DFT results

According to hybrid DFT (HSE06), InAl4N2P3 [R3m] has a calculated band-gap energy of 0.61 eV. At the LDA (VWN) level, the Yb-Pd-Au compound YbPdAu4 [F-43m] shows a calculated band-gap energy of 0.00 eV. At the DFT (PBEsol) level, the Hf-Pd-Ni compound HfPd2Ni [I4/mmm] shows a calculated band-gap energy of 0.00 eV. According to DFT (r2SCAN), fluorite-type PtIn2 (under +4.5% shear between [110] and [001]) has a calculated band-gap energy of 0.00 eV. At the HSEsol+SOC level, the magnesium cadmium mercury telluride Mg2Cd2HgTe5 [R3m] (under biaxial strain of -3.6% in the (0001) plane) shows a calculated band-gap energy of 1.04 eV. At the optB86b-vdW level, the calcium silver platinum germanide CaAgPtGe2 [I-4m2] shows a calculated band-gap energy of 0.00 eV. At the hybrid DFT (HSE06) level, pyrite-type GeN2 (under biaxial strain of +0.5% in the (001) plane) shows a calculated band-gap energy of 3.74 eV. According to HSE06+D3(BJ), Sb4Se3 [Pnma] (1 GPa) has a calculated band-gap energy of 1.52 eV. At the DFT (r2SCAN) level, the scandium nickel boride ScNi3B2 [P6/mmm] shows a calculated band-gap energy of 0.00 eV. According to MS2, the V-Ru-Zn compound VRu2Zn [Fm-3m] (10 GPa) has a calculated band-gap energy of 0.00 eV. At the rSCAN level, Hf2CN [P63/mmc] shows a calculated band-gap energy of 0.00 eV. In experiments on V (Im-3m), the band gap is 0 eV (a metal, no gap). At the GW (G0W0@PBEsol) level, V (vanadium metal) [Im-3m] shows a calculated band-gap energy of 0.00 eV. At the HSE06+D3(BJ) level, Au2BrI [P42cm] (remark: doubtful: it relaxed to a cell whose proportions differ from the given one's by over 8%) shows a calculated band-gap energy of 2.40 eV. At the hybrid DFT (HSE06) level, the Ta-Cr-Co compound Ta2CrCo3 [R-3m] shows a calculated band-gap energy of 0.00 eV. Experimentally, unstrained PtCoO2 (delafossite 3R, R-3m) has a band gap of 0 eV (metallic, no gap). According to SCAN, PtCoO2 [R-3m] (-1.2% biaxial strain in the (0001) plane) has a calculated band-gap energy of 0.00 eV. At the DFT (r2SCAN) level, Pb4SSe2Te [R3m] (6 GPa) shows a calculated band-gap energy of 0.45 eV. According to hybrid DFT (HSE06), the sodium indium hafnium fluoride NaInHfF6 [P312] has a calculated band-gap energy of 5.30 eV. According to hybrid DFT (HSE06), the cesium sodium rhodium fluoride Cs2NaRhF6 [Fm-3m] (under biaxial strain of +3% in the (001) plane) has a calculated band-gap energy of 4.36 eV. According to BLYP, cubic lanthanum orthoferrite [Pm-3m] has a calculated band-gap energy of 0.00 eV. According to hybrid DFT (HSE06), Ga3AlPAs3 [P3m1] (under biaxial strain of -1% in the (0001) plane) has a calculated band-gap energy of 1.78 eV. According to hybrid DFT (HSE06), Ti3MoSi2 [Fmm2] (+2% uniaxial strain along [010], other dimensions held) has a calculated band-gap energy of 0.00 eV. At the hybrid DFT (HSE06) level, HgZnSTe [I212121] (+1.5% uniaxial strain along [001]) shows a calculated band-gap energy of 1.15 eV. At the DFT (LDA) level, Ga2AlPAs2 [I-4m2] (+0.8% biaxial strain in the (001) plane) shows a calculated band-gap energy of 1.18 eV. At the r2SCAN+D3(BJ) level, LaIrH6 [R-3m] (+1.2% biaxial strain in the (11-20) plane) shows a calculated band-gap energy of 2.89 eV.